DFT (r2SCAN) predicts that Mo3Sb (space group Pm-3n) has a theoretical bandgap energy of 0.00 eV. r²SCAN+D3 predicts that CuNBr (space group P-3m1) has a theoretical bandgap energy of 1.87 eV. DFT (r2SCAN) predicts that Be5Co (space group F-43m) has a theoretical bandgap energy of 0.00 eV. DFT-PBE gives Ni3LaB2 (space group P6/mmm) a theoretical bandgap energy of 0.00 eV. hybrid DFT (HSE06) gives LuNaSe2 (space group P-3m1) a theoretical bandgap energy of 2.74 eV. r²SCAN+U gives Mo2O5 (space group C2/c) a theoretical bandgap energy of 0.00 eV. hybrid DFT (HSE06) predicts that SrZn2As2 (space group I4/mmm) has a theoretical bandgap energy of 0.72 eV. HSE06 with spin-orbit coupling gives stannite Cu2HgSnSe4 (space group I-42m) a theoretical bandgap energy of 0.22 eV. As measured, it has a band gap of 0.17 eV (stannite, 300 K, direct). DFT-PBE gives stannite CoCu2GeS4 a theoretical bandgap energy of 0.13 eV. DFT (r2SCAN) gives USrRa2O6 (space group R-3) a theoretical bandgap energy of 2.52 eV. hybrid DFT (HSE06) gives MgCdBF7 (space group R-3) a theoretical bandgap energy of 7.74 eV. r²SCAN+rVV10 gives ThCl2F2 (space group Immm) a theoretical bandgap energy of 4.33 eV. hybrid DFT (HSE06) predicts that MoCs2Cl4 (space group P4/mmm) has a theoretical bandgap energy of 3.12 eV. DFT (r2SCAN) gives Mn6ZrGe6 (space group Immm) a theoretical bandgap energy of 0.00 eV. DFT-PBE predicts that Ga2BaSiS6 (space group P1) has a theoretical bandgap energy of 2.91 eV. Experimentally, Ga2BaSiS6 (alloy, R3) has a band gap of 3.75 eV. DFT-PBE predicts that MgLi8Ge (space group P4/n) has a theoretical bandgap energy of 0.00 eV.